First-principles data

O6SrThY2 [P3m1] by r²SCAN => calculated Eg^dir 4.32 eV
FFeH2O2 [C2] by r²SCAN => calculated Eg^dir 1.91 eV
CsAuSe [Cmcm] by HSEsol => calculated Eg^dir 2.74 eV, volumetric mass density 6.37 g/cc, energy relative to competing phases -24 meV/atom
Al3Cl3I12La2 [R32] by HSE06 => calculated Eg^dir 4.46 eV
SrBiO2Cl [Cmcm] by HSE06+D3 => calculated Eg^dir 4.72 eV, volumetric mass density 6.37 g/cc, energy relative to competing phases -57 meV/atom; vs lab value: band gap = 3.5 eV (powder)
HfMo2Te2O12 [P-421c] by HSE06 => calculated Eg^dir 4.21 eV, calculated Eg^SOC 4.11 eV
AlF4Tl [Cmc21] by HSE06 => calculated Eg^dir 5.14 eV
InO3Sc [R-3] by HSE06 => calculated Eg^dir 5.09 eV
O4SZn [I-4] by HSE06 => calculated Eg^dir 7.09 eV, volumetric mass density 2.82 g/cc, energy relative to competing phases -66 meV/atom; vs lab value: O4SZn (Pnma): density = 3.8 g/cm³
EuFe2LaO6 [Pmn21] by HSE06 => calculated Eg^dir 2.45 eV, volumetric mass density 6.99 g/cc
OV [P63/mmc] by HSE06+D3 => calculated Eg^dir 3.55 eV, volumetric mass density 5.89 g/cc; vs lab value: OV (cubic, defect NaCl type, Fm-3m): density = 5.76 g/cm³
O2RbSc [R-3m] by HSE06 => calculated Eg^dir 5.32 eV
KN2Ta [I-42d] by r²SCANh => calculated Eg^dir 3.71 eV, volumetric mass density 5.64 g/cc; vs lab value: KN2Ta (Pbca): band gap = 2.5 eV (powder, diffuse reflectance)
Fe2O6SbV [P1] by r²SCAN+U => calculated Eg^dir 1.58 eV
Zr3Ir3BiSb2 [P3m1] by HSE06 => calculated Eg^dir 1.79 eV
Cl3GeTl [R3m] by HSE06 => calculated Eg^dir 5.05 eV